First-principles data

InTe$_{2}$ [P$\bar{3}$m1]
functional: r2SCAN+rVV10
volume: 30.1 Å³ per atom

VKOF$_{4}$ [Pna2$_{1}$]
functional: r2SCAN meta-GGA
volume: 15.4 Å³ per atom
measured: VKOF4 (P21/c): volume 14.67 Å³/atom (diffraction)